WC predicts that hexagonal beryllium oxide (BeO) (P63/m) has a computed band gap of 6.5 eV. In experiments on BeO (P63mc), the band gap is 10.6 eV. DFT-HSE06 gives rhombohedral GaAl3BAs5 (R3m) (biaxially strained by -1.5% in the (0001) plane) a computed band gap of 1.1 eV. DFT-r2SCAN gives L10 VRh a lattice constant a of 2.719 Å, a lattice constant c of 3.624 Å, a density of 9.534 g/cm³ and a mean distance to the nearest neighbour of 2.642 Å. Measurements on it find a = 2.749, c = 3.595 Å (diffraction). DFT-PBEsol gives MgIn2GeN4 (I-42m) (remark: doubtful) a static permittivity of 12. PET-MAD-S 1.6 (machine-learned potential) gives V3Mo3Al2C4 (P3m1) a volume of 12 Å³/atom. DFT-r2SCAN gives ZrTaFe2 (P4/mmm) (remark: without LO-TO splitting) a top optical phonon of 238 cm-1. DFT-HSE06 predicts that orthorhombic Ga2Al2N3As (Cmm2) has a volume of 13 Å³/atom. DFT-r2SCAN predicts that orthorhombic Sr4SeTe2S (Cmmm) has a volume of 34 Å³/atom. DD-PBE0 predicts that cubic LiZrPtGa (F-43m) (biaxially strained by +3% in the (001) plane) has a computed smallest direct gap of 1.867 eV. PBEsol+SOC gives tetragonal Fe6Pt4NiPd (I4/mmm) a density of states within about 0.4 eV of the Fermi level of 0.832 states/eV per atom, a largest spin moment on one atom of 2.882 μB and a largest orbital moment on one atom, in size of 0.067 μB. HSE06+D3(BJ) gives monoclinic In2SSeTe (P21/m) a computed smallest direct gap of 0.559 eV. DFT (LDA) predicts that hexagonal NiMoP2 (P63/mmc) has a volume of 13 Å³/atom. r²SCAN+D3(BJ) gives rhombohedral KHCl2 (R-3m) a static permittivity of 8. r²SCAN+D3(BJ) predicts that monoclinic CaSnSi2O7 (C2) has a lowest optical phonon at the zone centre (negative if imaginary) of 87.97 cm⁻¹, a mean electronic relative permittivity of 3.040 and a long-wavelength refractive index (mean over directions) of 1.744. DFT-r2SCAN predicts that rhombohedral Sr3Lu4O9 (R32) has a volume of 15 Å³/atom. PET-OMat-S (machine-learned potential) predicts that SrAg2S2 (I41/amd) (+2% uniaxial strain along [110]) has an energy relative to the unstrained cell of 0.946 meV/atom and a uniaxial stress, positive in tension of 0.611 GPa.